formula & space group & system & functional & remark & result & measured \\
\hline
ordered InP₀.₂₅As₀.₇₅ & I2₁2₁2₁ & - & PET-OMat-S (machine-learned potential) & - & atomic volume 29 Å^3/atom & - \\
Pb2Mn2PAs & Pmm2 & - & MACE-MPA-0 (machine-learned potential) & doubtful: it relaxed to a cell whose proportions differ from the given one's by over 8% & G_VRH 10.63 GPa; modulus of elasticity (Hill average) 26.65 GPa; Voigt-Reuss-Hill Poisson ratio ν_VRH 0.253; v_L (polycrystal) 1.941 km/s; transverse sound velocity v_t of the polycrystalline aggregate 1.116 km/s; Debye temperature from elastic constants 135.0 K & - \\
YV₃O₆ & R3 & - & r2SCAN+D3(BJ) & - & atomic volume 11 Å^3/atom & - \\
strontium & Im3̄m & - & PBEsol+D3(BJ) & - & average DOS within approximately ±0.2 eV of the Fermi level 1.128 states/eV per atom & - \\
Cs₂HgF₄ & I4/mmm & at 2 GPa & MACE-MPA-0 (machine-learned potential) & - & atomic volume 22 Å^3/atom & - \\
LaNiSi & I4₁md & - & GGA-PBEsol & - & atomic volume 20 Å^3/atom & - \\
ordered BaZr₀.₅Ti₀.₅O₃ & P4/mmm & -3% biaxial strain in the (110) plane & GGA-PBE & - & lattice parameter a 5.796 Å; c lattice constant 4.025 Å; mass density 6.267 g/cm3; ⟨d_NN⟩ 2.160 Å; shortest Ba–neighbor distance in the first coordination shell 2.835 Å; d_max from Ba to its first coordination shell 2.910 Å & - \\
PbSrZr₂O₆ & Fm3̄m & - & SevenNet-0 (machine-learned potential) & - & min. optical phonon freq. at Γ (imag. as negative) -173.3 cm^-1 & - \\
MgLa₆Ga & P4/mmm & - & GGA-PBE & - & calculated bandgap energy 0.0 eV & - \\
BeAl2CSi & P3m1 & at 3 GPa & GGA-PBE & - & average DOS within approximately ±0.2 eV of the Fermi level 0.118 states/eV per atom & - \\
W₂CoNi & Pmmm & - & PET-OMat-S (machine-learned potential) & - & min. optical phonon freq. at Γ (imag. as negative) 73.55 cm^-1 & - \\
β-CoGa & - & - & LAK & - & atomic volume 12 Å^3/atom & volume 11.98 Å³/atom (diffraction) \\
Ru₃AgS₃ & P6₃/m & - & PET-MAD-S 1.6 (machine-learned potential) & - & C44 6.89 GPa; Voigt-Reuss-Hill Poisson ratio ν_VRH 0.361 & - \\
BaSrRu2O6 & Amm2 & +1% uniaxial strain along [100] & GGA-PBE & - & average DOS within approximately ±0.2 eV of the Fermi level 0.629 states/eV per atom; spin polarization near the Fermi level -7.41 %; maximum local spin moment 0.228 μB; strain-induced change in total energy 1.026 meV atom⁻¹; axial stress under uniaxial loading (tensile positive) 2.438 GPa & - \\
CuAu-type NiPt & - & - & GGA-PBEsol & doubtful: it includes the strain energy of another functional's geometry & energy relative to the P2 phase -32.74 meV atom⁻¹ & - \\
BeVN₂ & P6₃/mmc & - & MACE-MPA-0 (machine-learned potential) & - & atomic volume 8 Å^3/atom & - \\
InAl5N6 & P3m1 & - & GGA-PBEsol & - & atomic volume 11 Å^3/atom & - \\
vanadium dibromide & P3̄m1 & - & LDA+U & not the ground state; doubtful & hole conductivity effective mass (directional harmonic mean) 1.747 m0 & - \\
HfCr₃N₄ & Pm3̄m & - & GGA-PBEsol & not the ground state; without LO-TO splitting & maximum zone-center phonon frequency (no LO-TO splitting) 629 cm^-1 & - \\
ordered Mg₀.₅Zn₀.₅SnO₂ & P4/nmm & - & HSEsol & - & calculated direct gap E_g,dir 2.181 eV & - \\
In2PAs & P-4m2 & - & GW (G₀W₀@PBE) & - & calculated bandgap energy 0.7 eV & - \\
alpha-dibismuth triselenide & - & - & r2SCAN+rVV10 & - & calculated bandgap energy 0.4 eV & band gap 0.28 eV (tetradymite type) \\
PtNi2 & I4/mmm & - & GGA-PBEsol & - & formation enthalpy 0.0 eV atom⁻¹ & - \\
WReS3Te & P3m1 & - & r2SCAN+rVV10 & - & net spin moment 0.1 μ_B/atom & - \\
PbSiC2 & P3m1 & -1.5% biaxial strain in the (10-10) plane & PET-OMat-S (machine-learned potential) & - & atomic volume 14 Å^3/atom & - \\
MgSn₅O₆ & Pm & - & TPSS & - & electron effective mass m* 0.45 m0 & - \\
ZrCrN2 & P-3m1 & - & GGA-PBEsol & not the ground state & formation enthalpy -1.0 eV atom⁻¹ & - \\
dimagnesium plumbide & Fm3̄m & at 4.5 GPa & r2SCAN+SOC & - & atomic volume 24 Å^3/atom & Mg2Pb (Fm-3m) at ambient pressure: volume 26.62 Å³/atom (diffraction) \\
ordered W₀.₇₅Mo₀.₂₅ & P2/m & +1.5% uniaxial strain along [100], other dimensions held & GGA-PBE & - & calculated bandgap energy 0.0 eV & - \\
phenacite-type trigermanium tetranitride & - & - & GGA-PBEsol & - & calculated direct gap E_g,dir 2.087 eV & - \\
Zr5Nb3 & Pm & on the lattice of Ti5Nb3 & GGA-PBEsol & - & calculated bandgap energy 0.0 eV & - \\
coloradoite (mercury(II) telluride) & - & - & PW91 & - & G_VRH 11.94 GPa; modulus of elasticity (Hill average) 32.76 GPa; C44 17.88 GPa; transverse sound velocity v_t of the polycrystalline aggregate 1.266 km/s; Debye temperature from elastic constants 128.0 K & shear modulus 14.7 GPa, Young's modulus 39.4 GPa (290 K, Hill average from single-crystal stiffnesses), C44 20.4 GPa (single crystal, 290 K), Debye temperature 141.5 K \\